Calculated properties

| Crystal | Symmetry | Case | Theory | Remark | Net moment [μB/atom] | experiment |
|---|---|---|---|---|---|---|
| hexagonal Ni3Pd | P-6m2 | - | DFT-PBE | - | 0.59 | Ni0.75Pd0.25 (alloy, Fm-3m): saturation moment per atom 0.59 μB |
| monoclinic CdMnS2Sb2 | Pm | - | DFT (LDA) | - | 0.33 | - |
| cubic BaMn4O12Zn3 | Im-3 | - | PBE+U | - | 0.60 | - |
| orthorhombic B2CoFe | Pmn21 | +1.5% (001) biaxial strain | DFT-PBE | - | 0.29 | - |
| tetragonal Ba5Mn2O10Sb | I4/mmm | - | DFT-r2SCAN | - | 0.40 | - |
| rhombohedral C2CrHf | R-3m | - | DFT-PBEsol | - | 0.36 | - |
| cubic cobalt(II) orthosilicate (Co2SiO4) | Fd-3m | spin-polarized, FM | SCAN | - | 0.86 | - |
| rhombohedral Ir3O6V | R3 | - | DFT-PBE | - | 0.20 | - |
| SmAsO4 | I41/a | - | DFT-r2SCAN | - | 0.83 | - |
| M'-dysprosium tantalate | - | -3% strain along the [010] axis, no transverse cell relaxation | r²SCANh | not the ground state | 0.83 | - |
| orthorhombic FeMnNi5Pd | Pmm2 | - | DFT-PBE | - | 1.22 | - |
| tetragonal CaO4SrV | I4mm | - | DFT-PBEsol | - | 0.12 | - |
| tetragonal BiFeTe2Zr2 | P-4m2 | +3% (001) biaxial strain | DFT (LDA) | - | 0.34 | - |
| monoclinic Co7NiTa4 | C2/m | - | DFT-r2SCAN | - | 0.87 | - |
| cubic Al4CdCuO8 | F-43m | (001) in-plane biaxial strain of +2%, no out-of-plane cell relaxation | vdW-DF | - | 0.07 | - |
| tetragonal FeGeNi2 | P4/mmm | +1% (001) biaxial strain | DFT-PBE | not the ground state | 0.61 | - |